First-principles data

When CsICl2 (caesium dichloroiodide) (space group R-3m) is calculated with DFT-r2SCAN, the principal EFG component V_zz at Cl is 22.16 10²¹ V/m², the chlorine quadrupole asymmetry parameter is 0.00, the pure quadrupole resonance frequency of ³⁵Cl is 21.89 MHz and the C_Q(³⁵Cl) is 43.77 MHz.

When Er4HgSe11Sn4 (space group C2/m) is calculated with DFT-PBEsol, the ρ is 7.05 g cm⁻³.

We ran DFT-r2SCAN on CuO4Tb2 (space group I4/mmm) and found that its average volume per atom is 12.4 Å³/atom.

We ran r2SCAN with independent particles and HSE06's gap, where absorption reaches 1 per μm on BaS3 (barium trisulfide) (space group P-421m) (gap: HSE06, wavelength: 589, thickness: 500) and found that its photon energy at α = 1 × 10⁴ cm⁻¹ is 2.59 eV.

When Br6InSb (space group C2) is calculated with DFT-r2SCAN, the effective hole mass m_h* along the direction of largest mass is 3.22 mₑ, the vertical energy spacing from the valence band edge to the next band below is 0.95 eV, the minimum energy separation to the next conduction band for states near the CBM is 0.72 eV, the smallest separation ΔE_min to the next band for near-edge hole states is 0.80 eV, the energy separation between the CBM and the opposite-spin conduction band edge is 0.00 eV and the magnitude of the exchange splitting of the valence band edge is 0.00 eV.

We ran rev-vdW-DF2 on Br6CaPd (space group R-3) and found that its average volume per atom is 28.1 Å³/atom.

When YZrSb (space group I4/mmm) is calculated with DFT-r2SCAN, the average volume per atom is 25.4 Å³/atom.

When SrAlSnH (space group P3m1) is calculated with DFT-HSE06, the computed band-gap energy is 1.03 eV.

Measurements on BaI2 (Pnma) find a formation enthalpy of -605.5 kJ/mol (298.15 K, solution calorimetry). We ran DFT-r2SCAN on Fe2P-type barium iodide and found that its ΔE_f is -2.09 eV per atom.

We ran DFT-r2SCAN on SSeTa (space group P3m1) and found that its current spin polarization (I_maj − I_min)/(I_maj + I_min) is 0.0 %, its minimum plasma frequency over all directions is 2.34 eV, its maximum directional plasma frequency ω_p,max is 5.43 eV, its ρ × λ is 13.8 10⁻¹⁶ Ω m², its product of bulk resistivity and mean free path along the most favourable axis is 10.4 10⁻¹⁶ Ω m² and its ρ_0λ along the worst transport axis is 41.1 10⁻¹⁶ Ω m².

When I2La2P (space group P-3m1) is calculated with DFT-PBEsol, the phonon-limited temperature coefficient of resistivity α (300 K) is 0.36 % per K.

We ran DFT-r2SCAN on Li2PbSn2 (space group P4/mmm) and found that its computed band-gap energy is 0.00 eV.

We ran DD-RSH-CAM with spin-orbit coupling on AlInN2 (space group Pna21) and found that its computed difference between the lowest direct and fundamental band gaps (E_dir − E_g) in DD-RSH-CAM is 0.00 eV.

When RbY(TeO3)2 (space group Pnma) is calculated with DFT-r2SCAN, the computed direct gap E_g^dir is 3.50 eV.

When B2BeC2 (space group Pmmn) (pair: B C) is calculated with PET-MAD scaled to r2SCAN, in a cluster expansion on structures that the potential relaxed and DFT didn't (remark: or higher), the order–disorder transition temperature from an MLIP-based cluster expansion scaled to DFT is 4000 K and the complete disordering temperature (MLIP-based cluster expansion, scaled to DFT) is 4000 K.

When BaCd2In2 (space group I4/mmm) (wavelength: 300, thickness: 10) is calculated with DFT-PBEsol, the metric chroma (C*) is 6, the solar absorptivity of a planar surface is 36 %, the luminous transmittance in daylight (10 nm film) is 25 %, the width of the photon-energy range with indefinite permittivity is 0.00 eV and the polarization contrast in reflectance at 300 nm is 6 points.

When BaMg2O8V2 (space group I41/acd) is calculated with DFT-r2SCAN, the ΔE_f is -2.96 eV per atom.

We ran DFT-r2SCAN on Ac2MgO4 (space group I4/mmm) and found that its static k value is 35.3.

We ran a calculation of effective masses (r2SCAN on HSE06's structure, without spin-orbit coupling) on AsBrIn2Se (space group P3m1) (remark: or more) and found that its effective hole mass m_h* along the direction of largest mass is 50 mₑ.

Experimentally, ZnMoO4 (P-1) has a static permittivity of 8.67 (ceramic, microwave frequency). When ZnMoO4 (space group P-1) is calculated with DFT-r2SCAN, the static k value is 8.5.

We ran phonons alone in PBEsol, at 300 K on TaH (tantalum monohydride) (space group P4/nmm) and found that its 300 K mean free path of conduction electrons is 15.1 nm.

When AgCdI3 (space group R-3) is calculated with DFT-HSE06, the magnetic moment per atom is 0.00 Bohr magnetons per atom.

We ran DFT-HSE06 on Ba2H3N3Sr (space group I4mm) and found that its computed band-gap energy is 2.73 eV.

We ran DFT-r2SCAN on CaGa7Pt2 (space group I4/mmm) and found that its solar absorptivity of a planar surface is 31 %, its −ε_1/ε_2 at 633 nm is 0.49, its reflectivity R(λ = 633 nm) is 65 % and its luminous transmittance in daylight (10 nm film) is 21 %.

When N2ScTa (space group P63/mmc) is calculated with DFT-r2SCAN, the ρ is 9.83 g cm⁻³ and the atomization energy per atom is 7.26 eV per atom.

When CaCd3 (space group Pm-3m) is calculated with DFT-r2SCAN, the width of the photon-energy range with indefinite permittivity is 0.00 eV, the metric chroma (C*) is 4, the CIE L* is 96, the CIELAB red–green component is -1, the CIELAB b* is 4 and the minimum plasma energy over polarizations is 7.49 eV.

When Ga2Se2S (space group Imm2) is calculated with DFT-HSE06, the ΔE_f is -0.72 eV per atom.

When Ba2H2NNa (space group P-3m1) is calculated with r2SCAN+rVV10, the computed direct gap E_g^dir is 1.52 eV.

When V2O5 (vanadium(V) oxide) (space group Pnma) is calculated with r2SCAN+rVV10, the pressure dependence of the mean index of refraction d⟨n⟩/dP is 29.16 10⁻³ per GPa, the maximum stress-optic coefficient is 28.65 per TPa, the largest longitudinal-mode acousto-optic figure of merit is 57.3 10⁻¹⁵ s³/kg and the largest Brillouin scattering figure of merit n⁷p²/ρv is 1601.4 10⁻⁹ m² s/kg.

We ran r2SCAN+rVV10 on CLi2Ni (space group P6/mmm) and found that its ΔE_f is 0.15 eV per atom.

We ran DFT-r2SCAN on La4BC5 (space group P4/mmm) and found that its average volume per atom is 17.1 Å³/atom.

When Cr2GeSe4 (space group C2/m) is calculated with r2SCAN+rVV10, the conduction-band density of states effective mass is 0.82 mₑ, the minimum directional electron effective mass is 0.46 mₑ, the heaviest principal electron mass is 0.66 mₑ, the energy separation to the next conduction band at the CBM is 0.66 eV, the m*_DOS,h is 0.63 mₑ and the hole effective mass in the lightest direction is 0.41 mₑ.